Calculated properties

Calculations on In2AlAs3 [Imm2] with HSE06@PBE yield a calculated direct gap E_g,dir of 1.001 eV.
With PBE+D2, we obtain for w-BN [P63mc] (-1.6% biaxial strain in the (11-20) plane) a calculated direct gap E_g,dir of 8.268 eV. In experiments on BN (hexagonal (layered), P63/mmc), the smallest direct gap is 6.42 eV (film, 300 K, photocurrent excitation spectroscopy).
With r²SCAN, we obtain for Au2S [Pn-3m] a calculated direct gap E_g,dir of 2.436 eV.
Calculations on ordered AlAs0.5Sb0.5 [P-4m2] (-0.75% (001) biaxial strain) with GGA-PBE yield a calculated direct gap E_g,dir of 0.834 eV.
Calculations on ZnAl2O4 spinel [Fd-3m] (uniaxial strain ∥ [001]: +2.4%) with HSE06@PBE yield a calculated direct gap E_g,dir of 5.882 eV.
With B3PW91, we obtain for zinc-blende ZnSe [F-43m] (at 0.5 GPa) a calculated direct gap E_g,dir of 2.591 eV. In experiments on ZnSe (F-43m) at ambient pressure, the band gap is 2.67 eV (300 K, direct).
Calculations on InAl2P3 [Imm2] with HSE06@PBE yield a calculated direct gap E_g,dir of 2.354 eV.
Calculations on cristobalite-like GeSe2 [I-42d] with GGA-PBE yield a calculated direct gap E_g,dir of 1.654 eV. In experiments on GeSe2 (P21/c), the band gap is 2.5 eV (crystalline).